{"compound": "TaNi3", "space_group": "Pmmn", "system": "+1.5% uniaxial strain along [001]", "method": "EAM (force field)", "E_strained − E_unstrained [meV atom⁻¹]": 1.490, "uniaxial normal stress (compression negative) [GPa]": 2.576}
{"compound": "Al₃P₂As", "space_group": "Cc, No. 9", "method": "PET-MAD-S 1.6 (machine-learned potential)", "volume per atom [Å3/atom]": 21}
{"compound": "Cu₃Ag₃N₂", "space_group": "P4̄m2, No. 115", "system": "-0.75% [110] uniaxial strain", "method": "DFT (PBE)", "harmonic average of the effective mass of holes over crystal directions [m_e]": 0.266, "E_strained − E_unstrained [meV atom⁻¹]": 0.146, "uniaxial normal stress (compression negative) [GPa]": -0.348}
{"compound": "Hg₂BaSi₂Se₇", "space_group": "Pc, No. 7", "method": "PW91", "computed Eg [eV]": 1.2}
{"compound": "Ni2Ge", "space_group": "Pnma", "method": "r2SCAN meta-GGA", "volume per atom [Å3/atom]": 12}
{"compound": "Bi4SeTe5", "system": "sheet, +1% uniaxial strain along a shortest lattice vector", "method": "DFT (PBE)", "transverse in-plane strain ε_trans [%]": -0.260}
{"compound": "In₃Se₂S", "space_group": "Cm, No. 8", "method": "DFT-LDA", "computed Eg [eV]": 0.2}
{"compound": "Ni₃CoSi₈", "space_group": "C2/m, No. 12", "system": "-2% equibiaxial strain in (100)", "method": "CHGNet 0.3.0 (machine-learned potential)", "E_strained − E_unstrained [meV atom⁻¹]": 2.607, "average in-plane normal stress (+ tensile, − compressive) [GPa]": -1.755}
{"compound": "GST124", "space_group": "I4̄m2, No. 119", "system": "external pressure of 0.5 GPa", "method": "r2SCAN meta-GGA", "(V − V0)/V0 [%]": -1.092}
{"compound": "geikielite (MgTiO3)", "space_group": "R-3", "system": "at 2.5 GPa", "method": "DFT (PBEsol)", "volume per atom [Å3/atom]": 10, "measured": "MgTiO3 (R-3) at ambient pressure: volume = 10.26 Å³/atom (diffraction)"}
{"compound": "Al₂ScBiO₆", "space_group": "I4̄2m, No. 121", "method": "DFT (PBEsol)", "harmonic average of the effective mass of holes over crystal directions [m_e]": 0.979}
{"compound": "SnSi₂O₆", "space_group": "C2, No. 5", "method": "CHGNet 0.3.0 (machine-learned potential)", "volume per atom [Å3/atom]": 16}
{"compound": "AlB3N4", "space_group": "C2/m", "system": "at 4 GPa", "method": "r2SCAN+D3(BJ)", "computed Eg [eV]": 2.4}
{"compound": "GeHf3O8", "space_group": "Pmmm", "method": "DFT-LDA", "remark": "doubtful: it includes the strain energy of another functional's geometry", "ΔEf [eV/atom]": -3.4}
{"compound": "Si5GeN8", "space_group": "Pm", "method": "HSE06@PBE", "computed Eg [eV]": 5.6}
{"compound": "K₂HF", "space_group": "P4/mmm, No. 123", "system": "+2% equibiaxial strain in (110)", "method": "HSE06 hybrid DFT", "computed Eg (direct) [eV]": 5.245}
{"compound": "cubic PbTiO3", "space_group": "Pm-3m", "system": "started as Pmmm", "method": "DFT-LDA", "bulk modulus B [GPa]": 207, "measured": "PbTiO3 (tetragonal perovskite, P4mm): bulk modulus = 82.4 GPa (Birch-Murnaghan fit, K0' assumed 4.0, X-ray diffraction compression)"}
{"compound": "AlSc₅N₆", "space_group": "P6̄m2, No. 187", "method": "PET-OMAD-S+D3(BJ) (machine-learned potential)", "Hill shear modulus [GPa]": 77.64, "Young's modulus (Voigt–Reuss–Hill average) [GPa]": 203.0, "isotropic Poisson ratio (VRH)": 0.307}
{"compound": "zinc selenide", "space_group": "P4/nmm, No. 129", "system": "under biaxial strain of +3% in the (001) plane, other dimensions fixed", "method": "DFT (PBE)", "computed Eg (direct) [eV]": 1.287, "measured": "unstrained ZnSe (F-43m): band gap = 2.7 eV (bulk)"}
{"compound": "indium phosphide", "system": "-1% equibiaxial strain in (001)", "method": "HSE06@PBE", "computed Eg [eV]": 1.1, "measured": "unstrained InP (zincblende, F-43m): band gap = 1.42 eV (0 K)"}
{"compound": "alpha-quartz beryllium fluoride", "system": "+1.5% equibiaxial strain in (0001)", "method": "DFT (PBEsol)", "remark": "without LO-TO splitting", "highest optical phonon frequency at Γ [cm⁻¹]": 852}
{"compound": "SrZrO3", "space_group": "Pnma", "method": "WC", "remark": "doubtful: it includes the strain energy of another functional's geometry", "ΔEf [eV/atom]": -3.4, "measured": "formation enthalpy = -1767.3 kJ/mol (298 K)"}
{"compound": "Cr₂La₂O₇", "space_group": "Cc, No. 9", "method": "PBE+U", "total magnetic moment per atom [Bohr magnetons per atom]": 0.4}
{"compound": "K2OsCl4Br2", "space_group": "Imm2", "system": "at 0.5 GPa", "method": "DFT (PBEsol)", "volume per atom [Å3/atom]": 26}